{"formula": "K2CrO4", "sg": "Pnma", "xc": "LDA", "static dielectric constant": 7.2, "expt.": "static permittivity 7.3 (293 K)"}
{"formula": "2H-SnS2", "sg": "P-3m1", "xc": "B3LYP", "remark": "it relaxed far from the starting structure", "static dielectric constant": 9.5, "expt.": "static permittivity 17.8 (in the basal plane, infrared reflectivity)"}
{"formula": "BaGa2Ge2O8", "sg": "P21/c", "xc": "r²SCAN", "static dielectric constant": 7.2, "expt.": "static permittivity 7 (P21/a, ceramic, at ~13 GHz, 98% dense)"}
{"formula": "Li2GeO3", "sg": "No. 36", "xc": "HSE06", "static dielectric constant": 6.5, "expt.": "static permittivity 6.36 (powder, Hakki-Coleman microwave resonator)"}
{"formula": "corundum-type Nb2Mg4O9", "xc": "BLYP", "static dielectric constant": 15.4, "expt.": "static permittivity 11 (ceramic, microwave frequency)"}
{"formula": "TaBiO4", "sg": "No. 52", "xc": "B3LYP", "static dielectric constant": 43.8, "expt.": "TaBiO4 (phase not stated): static permittivity 43.5 (ceramic, microwave frequency)"}
{"formula": "ZrO2", "sg": "P42/nmc", "xc": "PBE0", "static dielectric constant": 52.2, "expt.": "static permittivity 26 (tetragonal, ceramic, 298 K, at 100 kHz)"}
{"formula": "zincochromite (Cr2ZnO4)", "xc": "r²SCAN+D3, with HSE06's ε∞", "static dielectric constant": 9.2}
{"formula": "γ-AgI", "xc": "LDA", "static dielectric constant": 7.3, "expt.": "static permittivity 10 (sphalerite)"}
{"formula": "NbInSr2O6", "sg": "No. 14", "xc": "HSE06", "static dielectric constant": 26.1, "expt.": "NbInSr2O6 (phase not stated): static permittivity 26 (ceramic, microwave frequency)"}
{"formula": "rock-salt RbCl", "sg": "No. 225", "xc": "PBE", "static dielectric constant": 5.7, "expt.": "static permittivity 4.9 (NaCl structure, 300 K)"}
{"formula": "antiferroelectric orthorhombic HfPbO3", "xc": "HSEsol", "static dielectric constant": 87.6, "expt.": "static permittivity 390 (300 K, at 100 kHz)"}
{"formula": "tetragonal MoSrO4", "xc": "r²SCAN", "static dielectric constant": 9.2, "expt.": "static permittivity 9.49 (ceramic, microwave frequency)"}
{"formula": "rhombohedral B4C", "xc": "r²SCAN+D3", "static dielectric constant": 8.7, "expt.": "static permittivity 10 (rhombohedral)"}
{"formula": "MgTe2O5", "sg": "No. 60", "xc": "r²SCAN", "static dielectric constant": 14.6, "expt.": "static permittivity 10.5 (ceramic, at 5.3 GHz)"}
{"formula": "CdCl2-type NiI2", "sg": "No. 166", "xc": "BLYP", "remark": "it relaxed far from the starting structure", "static dielectric constant": 5.6, "expt.": "static permittivity 8 (in the basal plane, infrared reflectivity)"}
{"formula": "MnWO4", "sg": "P2/c", "xc": "RPBE", "static dielectric constant": 21.2, "expt.": "static permittivity 19.3 (298 K, component eps11, 5-500 kHz)"}
{"formula": "alpha-Mo3Bi2O12", "xc": "PBEsol", "static dielectric constant": 27.0, "expt.": "static permittivity 19 (ceramic, at microwave frequency)"}
{"formula": "rock-salt BaSe", "sg": "No. 225", "xc": "B3LYP", "static dielectric constant": 13.1, "expt.": "static permittivity 10.7"}
{"formula": "ZnGd2BaO5", "sg": "No. 62", "xc": "BLYP", "static dielectric constant": 30.4, "expt.": "static permittivity 17.2 (ceramic, at 9.8 GHz)"}
{"formula": "rock-salt MgS", "sg": "Fm-3m", "xc": "LDA", "static dielectric constant": 14.3, "expt.": "static permittivity 11 (rock salt)"}
{"formula": "WZnBa2O6", "sg": "No. 225", "xc": "r²SCAN+rVV10", "static dielectric constant": 28.8, "expt.": "static permittivity 29.1 (ceramic, at 6.8 GHz, sintered at 1330 C)"}
{"formula": "dolomite CaMgC2O6", "xc": "B3LYP", "static dielectric constant": 7.4, "expt.": "static permittivity 8 (dolomite)"}
{"formula": "BeAl2O4", "sg": "Pnma", "xc": "HSE06", "static dielectric constant": 8.8, "expt.": "static permittivity 8.93 (chrysoberyl)"}
{"formula": "cubic spinel Ga2ZnO4", "xc": "PBE", "static dielectric constant": 12.0, "expt.": "static permittivity 10.5 (microwave Hakki-Coleman resonator)"}
{"formula": "orthorhombic perovskite ScSmO3", "xc": "revPBE", "static dielectric constant": 29.6, "expt.": "static permittivity 24 (capacitance at room temperature)"}
{"formula": "baryte (BaSO4)", "xc": "r²SCAN0", "static dielectric constant": 10.4, "expt.": "static permittivity 7.65 (barite, single crystal, principal axis 1)"}
{"formula": "1T-ZrS2", "xc": "revPBE", "remark": "it relaxed far from the starting structure", "static dielectric constant": 28.0, "expt.": "static permittivity 34.5 (CdI2 type, in the basal plane, 298 K, from oscillator fit to reflectance, infrared reflectance)"}
{"formula": "CaSi2B2O8", "sg": "No. 62", "xc": "BLYP", "static dielectric constant": 8.0, "expt.": "static permittivity 6.74 (by parallel-plate capacitance, on a single crystal)"}
{"formula": "LiMgVO4", "sg": "Cmcm", "xc": "revPBE", "static dielectric constant": 10.4, "expt.": "static permittivity 9.1 (microwave dielectric measurement)"}
{"formula": "columbite Nb2CoO6", "xc": "HSEsol", "static dielectric constant": 22.6, "expt.": "static permittivity 20.5 (ceramic, at microwave frequency)"}
{"formula": "tetragonal KN3", "sg": "I4/mcm", "xc": "r²SCAN0", "static dielectric constant": 5.2, "expt.": "static permittivity 6.9"}